Within LDA, SiO₂ (C2/c, monoclinic) is found to have a volume of 12.8 Å³ per atom. As measured, SiO2 (C2/c) has a volume of 17.22 Å³/atom (diffraction). Ga2AlN3 (Immm) (-1% uniaxial strain along [100]) was studied in LDA, where its volume equals 8.8 Å³ per atom. Within PBE+D3(BJ), beta-NaS (P6₃/mmc, hexagonal) is found to have a volume of 21.1 Å³ per atom. Measurements on NaS (R-3m) find a volume of 26.23 Å³/atom (diffraction). VNBr (Cmmm, orthorhombic) (at 6 GPa) was studied in CHGNet 0.3.0 (machine-learned potential) (remark: doubtful: it relaxed to a cell whose proportions differ from the given one's by over 8%), where its volume equals 15.2 Å³ per atom. Within PBEsol, Al₂V₃N (P4₁32, cubic) is found to have a volume of 11.8 Å³ per atom. ordered Hf₀.₅Zr₀.₅O₂ (P-4m2, tetragonal) was studied in PBE, where its volume equals 11.4 Å³ per atom. Within PBE, Ti4Si3Ge (P2/m) is found to have a volume of 15.1 Å³ per atom. Within MACE-MPA-0 (machine-learned potential), ZrCu₂P₂ (P-3m1, trigonal) (-0.8% biaxial strain parallel to (0001)) is found to have a volume of 15.4 Å³ per atom.